formula & symmetry & case & theory & remark & result & experimental value \\
\hline
LiAg₂Al & Fm3̄m & - & r2SCAN meta-GGA & - & lattice parameter a 6.275 angstrom; density 6.713 g/cm³; average nearest-neighbor distance 2.717 angstrom & a = 6.316 Å (diffraction) \\
Li₂TaNbO₆ & R3̄ & - & DFT (PBE) & doubtful: it includes the strain energy of another functional's geometry & formation energy -2.65 eV atom⁻¹ & - \\
R-niobia & C2/m & under biaxial strain of +1% in the (001) plane & DFT (PBE) & doubtful: the pseudopotential, basis or grid may have caused an error & lattice parameter a 13.03 angstrom; unit cell dimension b 3.873 angstrom; cell parameter along the c axis 4.010 angstrom; density 4.362 g/cm³; average nearest-neighbor distance 1.857 angstrom; d_min(Nb–first shell) 1.763 angstrom & unstrained Nb2O5 (phase not stated): density 4.47 g/cm³ (given as specific gravity) \\
Hf₃CN & R3̄ & - & DFT (PBE) & - & formation energy -1.14 eV atom⁻¹ & - \\
Al₂TaNbS₈ & C2 & under biaxial strain of -1.5% in the (001) plane & DFT (PBEsol) & - & E(ε) − E(0) 1.679 meV atom⁻¹; average in-plane normal stress (+ tensile, − compressive) -0.634 GPa & - \\
CoPb & Pm3̄m & - & DFT (PBEsol) & - & formation energy 0.55 eV atom⁻¹ & - \\
Li₄C₂N₃F₃ & P6̄2m & - & PBE+D3(BJ) & - & calculated bandgap energy 0.00 eV & - \\
Na₂BiSbO₄ & C2 & C2 ordering, 67% unlike pairs & DFT (PBE) & - & density 5.632 g/cm³; average nearest-neighbor distance 2.132 angstrom; lattice parameter a 17.36 angstrom; unit cell dimension b 7.540 angstrom; cell parameter along the c axis 6.023 angstrom; cell angle beta (conventional cell) 98.62 deg & - \\
zinc-blende ZnS & - & under uniaxial strain of +1% in the [111] direction & DFT-LDA & - & E(ε) − E(0) 0.542 meV atom⁻¹ & - \\
Nb₃TiO₈ & P2/m & under uniaxial strain of +1.5% in the [001] direction & DFT (PBEsol) & - & average volume per atom 11.3 Å3/atom & - \\
YScTi₂O₇ & C2 & under uniaxial strain of -1% in the [100] direction & SevenNet-l3i5 (machine-learned potential) & - & average volume per atom 14.2 Å3/atom & - \\
huanzalaite (magnesium tungsten oxide) & - & - & DFT (PBEsol) & without LO-TO splitting & highest Γ-point phonon frequency 902 cm⁻¹ & highest zone-centre phonon 916.8 cm⁻¹ (wolframite, 298 K, highest Raman-active mode, Ag; infrared modes not listed, Raman spectroscopy) \\
CaMnGe₂O₇ & Ama2 & - & PBE+U & - & lattice parameter a 7.294 angstrom; unit cell dimension b 15.54 angstrom; cell parameter along the c axis 5.408 angstrom & - \\
NbTaV₂O₈ & Pmmm & - & DFT (PBEsol) & - & D(E) averaged from about 0.4 eV below to about 0.4 eV above E_F 0.531 states/eV per atom; spin polarisation in the vicinity of the Fermi level 67.96 %; largest atomic spin magnetic moment 1.593 μB & - \\
RbO3Br & R3m & - & r2SCAN meta-GGA & without LO-TO splitting & highest Γ-point phonon frequency 793 cm⁻¹ & - \\
FeNbAs2Cl2 & P-6m2 & spins ferromagnetic & PBE+D3(BJ) & - & lattice parameter a 3.089 angstrom; cell parameter along the c axis 12.99 angstrom; density 5.716 g/cm³; average nearest-neighbor distance 2.462 angstrom & - \\
ordered Si₀.₅Sn₀.₅O₂ & P4̄m2 & - & DFT (PBEsol) & doubtful: the cell is unstable against strain in DFT & elastic modulus C11 194.2 GPa; elastic modulus C12 296.0 GPa; elastic modulus C13 94.12 GPa; elastic modulus C33 55.78 GPa; elastic modulus C44 -16.89 GPa & - \\
TiWMo₂Se₆Te₂ & Cm & - & PBE+D3(BJ) & - & lattice parameter a 26.53 angstrom; unit cell dimension b 3.336 angstrom; cell parameter along the c axis 5.851 angstrom; density 7.575 g/cm³; average nearest-neighbor distance 2.560 angstrom; cell angle beta (conventional cell) 102.6 deg & - \\
Ga₅Al₃P₃As₅ & P3m1 & - & DFT-LDA & - & average volume per atom 21.3 Å3/atom & - \\
Zn₂GaAl₃O₈ & Cm & - & PBE0@PBE & - & calculated smallest direct gap 4.816 eV & - \\
Pt₃NiGe₂Si₂ & Pm & under biaxial strain of -0.8% in the (010) plane & vdW-DF-cx & - & D(E) averaged from about 0.2 eV below to about 0.2 eV above E_F 0.277 states/eV per atom; E(ε) − E(0) 1.038 meV atom⁻¹; average in-plane normal stress (+ tensile, − compressive) -1.457 GPa & - \\
KLiTa₂O₆ & R3m & - & SevenNet-l3i5 (machine-learned potential) & - & lowest Γ-point phonon frequency excluding acoustic modes (imaginary reported as negative) -38.37 cm⁻¹ & - \\
stannite Cu₂HgSiTe₄ & - & - & PET-MAD-S 1.6 (machine-learned potential) & - & average volume per atom 28.1 Å3/atom & - \\
PtReSe4 & P2/m & - & rev-vdW-DF2 & - & lattice parameter a 5.373 angstrom; unit cell dimension b 3.473 angstrom; cell parameter along the c axis 6.665 angstrom; density 9.319 g/cm³; average nearest-neighbor distance 2.519 angstrom; cell angle beta (conventional cell) 92.75 deg & - \\
cubic perovskite potassium cadmium trifluoride & - & - & GW (G0W0 from PBE) & - & calculated bandgap energy 6.10 eV & - \\
WSSe & P6̄m2 & at p = 3 GPa & PBE+D3(BJ) & - & lowest Γ-point phonon frequency excluding acoustic modes (imaginary reported as negative) 24.77 cm⁻¹; ε_∞ (isotropic average) 13.18; directionally averaged long-wavelength refractive index 3.631 & - \\
BiCu3S3 & R-3 & +0.8% biaxial strain in the (0001) plane & DFT (PBEsol) & - & E(ε) − E(0) 0.847 meV atom⁻¹; average in-plane normal stress (+ tensile, − compressive) 1.008 GPa & - \\
NbPt₃Se₈ & P2/m & - & PBE+D3(BJ) & - & average of the 6 shortest interatomic distances from the Nb site 2.600 angstrom & - \\
ordered Ge₀.₅Si₀.₅O₂ & Cmmm & +2% [100] uniaxial strain, lateral dimensions fixed & DFT (PBE) & - & lowest Γ-point phonon frequency excluding acoustic modes (imaginary reported as negative) 191.3 cm⁻¹; ε_∞ (isotropic average) 3.991 & - \\
molybdenum sulfoselenide (MoSeS) & P6̄m2 & - & PET-MAD-S 1.6+D3(BJ) (machine-learned potential) & - & lowest Γ-point phonon frequency excluding acoustic modes (imaginary reported as negative) 13.69 cm⁻¹ & - \\
beta-InSe & P63/mmc & - & DFT-LDA & - & average volume per atom 28.4 Å3/atom & - \\
YAl₂N₃ & P3̄m1 & - & DFT (PBE) & - & formation energy -1.12 eV atom⁻¹ & - \\